Computed values

LiNi₂Sn (Fm3̄m), with the lattice vectors of MgNi₂Sn by r²SCAN => magnetic moment 0.09 μB per atom
AuCu3-type YSn3 (Pm-3m) by PET-MAD-S 1.6 (machine-learned potential) => longitudinal acoustic velocity (polycrystalline average) 3.112 km/s, transverse sound velocity vt of the polycrystalline aggregate 1.177 km/s, Debye temperature (elastic) 134.3 K [experiment: Debye temperature 210 K (calorimetric)]
antiperovskite Ti₃InC (Pm3̄m) by r²SCAN => λe-ph 0.290, 300 K electron mean free path 3.901 nm
CaAlSiH (P3m1), -1% biaxial strain in the (0001) plane by PBEsol+D3 => volume per atom 16.3 A^3/atom
TiCd (P4/nmm) by GGA-PBEsol => cell length a 2.857 angstrom, unit-cell parameter c 8.913 angstrom, density 7.317 g/cm^3, average nearest-neighbor distance 2.832 angstrom [experiment: a = 2.904, c = 8.954 Å (X-ray powder photographs)]
rock-salt SrS (Fm-3m), +1% uniaxial strain along [001] by PW91 => directionally averaged hole effective mass (harmonic mean) 0.524 m_0
YTaSe₄ (P2/c) by GGA-PBEsol => volume per atom 24.2 A^3/atom
AlCu (Pmma) by SevenNet-0 (machine-learned potential) => volume per atom 13.3 A^3/atom [experiment: AlCu (C2/m): volume 14.03 Å³/atom (diffraction)]
Heusler LiPd₂Ge (Fm3̄m), ε_[001] = -3%, uniaxial by GGA-PBEsol => volume per atom 13.4 A^3/atom
rhombohedral LaAlO₃ (R3̄c), biaxially strained by -0.5% in the (0001) plane by PBE+D3(BJ) => volume per atom 10.9 A^3/atom [experiment: unstrained LaAlO3 (R-3c): volume 11.05 Å³/atom (diffraction)]
rock-salt PbSe (Fm3̄m) by GW (G₀W₀@LDA) => computed Eg 0.31 eV [experiment: band gap 0.28 eV (300 K)]
4H-Au by GGA-PBEsol => direction-averaged ρλ 8.541 10⁻¹⁶ Ω m², product of resistivity and electron mean free path in the ab plane 8.305 10⁻¹⁶ Ω m², ρ0λ along c 9.058 10⁻¹⁶ Ω m², ν (Hill average) 0.427, longitudinal acoustic velocity (polycrystalline average) 3.305 km/s, transverse sound velocity vt of the polycrystalline aggregate 1.176 km/s [experiment: Au (Fm-3m): Poisson's ratio 0.42 (hard drawn), longitudinal speed of sound 3.291 km/s (298 K, quasi-isotropic); Au (phase not stated): transverse speed of sound 1.2 km/s (293 K, isotropic solid)]
CaAl2Si2-type BaMg₂As₂ by PBE+D3(BJ) => directionally averaged hole effective mass (harmonic mean) 0.267 m_0
rock-salt HfN (Fm3̄m), P = 3 GPa by LDA => DOS near EF (about ±0.2 eV) 0.290 states/eV per atom, Fermi-surface average of vF 11.34 10⁵ m/s
MgAlSi (P4/nmm) by PBE+D3(BJ) => lowest Γ-point phonon frequency excluding acoustic modes (imaginary reported as negative) 131.8 cm⁻¹
rock-salt ScN (Fm-3m) by r²SCAN => volume per atom 11.4 A^3/atom [experiment: volume 10.94 Å³/atom (diffraction)]